Computed values

Formula; Space group; System; Theory; Result; expt.
cubic perovskite BaZrO3; -; +1% biaxial strain in the (111) plane; GW (G₀W₀@PBEsol); calculated minimum direct band gap 4.795 eV; unstrained BaZrO3 (cubic perovskite, Pm-3m): smallest direct gap 4.89 eV (UV-visible transmittance)
BaFe2Mn2O8; No. 148; -; PBE+U; "unit-cell parameter a 4.934 Å; lattice parameter c 26.43 Å"; -
ordered Cd0.5Zn0.5P2; No. 22; -; PET-OMat-S (machine-learned potential); "isotropic shear modulus μ (Hill approximation) 29.38 GPa; Young's modulus (Voigt–Reuss–Hill average) 72.98 GPa; Poisson's ratio (Hill) 0.242; speed of sound (longitudinal, polycrystalline) 4.662 km/s; isotropic aggregate VS 2.720 km/s; elastic Debye temperature θD 325.5 K"; -
WAl3; No. 139; -; MS2; density of electronic states g(E) within roughly 0.2 eV on either side of the Fermi level 0.659 states/eV per atom; -